Simulation summary

Crystal & Symmetry & Theory & Remark & V/N [Å3/atom] & experiment \\
\hline
BiSbI6 & P312 & PET-MAD-S 1.6+D3(BJ) (machine-learned potential) & - & 41.7 & - \\
cubic SnGe & F-43m & DFT-r2SCAN & - & 28.8 & - \\
orthorhombic Pt3NiS4 & Pmmm & SevenNet-0 (machine-learned potential) & - & 18.4 & - \\
Cu3O4 & Fd-3m & DFT-PBEsol & - & 9.9 & - \\
tetragonal HfO2 & P4_2/nmc & DFT-PBE & - & 11.2 & HfO2 (P21/c): volume 11.53 Å³/atom (diffraction) \\
orthorhombic Cd4Zn4S6TeSe & Fmm2 & Stillinger-Weber (force field) & - & 23.6 & - \\
monoclinic AlNbO4 & C2/m & DFT-PBE & - & 12.1 & - \\
chalcopyrite CuAlS2 & I-42d & DFT (LDA) & - & 17.6 & volume 18.57 Å³/atom (diffraction) \\
Ga4Te2SeS & Cm & r²SCAN+D3(BJ) & - & 26.8 & - \\
zinc-blende GaSb & F-43m & DFT-PBEsol & - & 28.6 & - \\
monoclinic Cd2ZnSTe2 & Cm & DFT-PBE & - & 30.3 & - \\
Na3LiS6 & Cm & DFT-PBEsol & - & 20.1 & - \\
tetragonal VTaGeSi3 & P4mm & DFT-PBEsol & - & 13.9 & - \\
Al4P2AsSb & Pm & revTPSS & - & 23.2 & - \\
rock-salt BaS & Fm-3m & AM05 & - & 32.7 & volume 32.58 Å³/atom (diffraction) \\
SiGeC2 & P31m & MACE-MPA-0+D3(BJ) (machine-learned potential) & - & 11.5 & - \\
Al2B2P3N & P-6m2 & DFT (LDA) & - & 17.5 & - \\
orthorhombic Ti2CrN3 & Immm & DFT-PBEsol & - & 9.0 & - \\
L10 AgPd & P4/mmm & DFT-PBEsol & - & 15.5 & - \\
monoclinic Nb2W5 & C2/m & PET-OMat-S (machine-learned potential) & - & 16.7 & - \\
triclinic HfTaTiRuO8 & P-1 & DFT-r2SCAN & - & 11.4 & - \\
tetragonal TlGaTe2 & I4/mcm & DFT-PBEsol & - & 29.3 & volume 30.48 Å³/atom (diffraction) \\
L10 CuNi & P4/mmm & DFT-PBE & doubtful & 11.4 & - \\
B2 RhAl & Pm-3m & DFT-r2SCAN & - & 13.2 & - \\
monoclinic In3Al2GaN6 & Cm & DFT-PBE & - & 13.3 & - \\
fcc Cu & - & EAM (force field) & - & 11.8 & volume 11.81 Å³/atom (diffraction) \\
LaYNb2O8 & C2 & DFT-PBEsol & - & 12.8 & - \\
cubic Ti2C & Fd-3m & DFT (LDA) & - & 12.7 & - \\
Sn4GeC3 & P-43m & DFT-PBE & - & 19.5 & - \\
cubic ScN & - & DFT-r2SCAN & - & 11.5 & volume 11.39 Å³/atom (diffraction) \\
monoclinic Nb2W2Se7Te & Cm & DFT (LDA) & - & 20.7 & - \\
rhombohedral GaAlO3 & R32 & DFT-PBEsol & - & 9.1 & - \\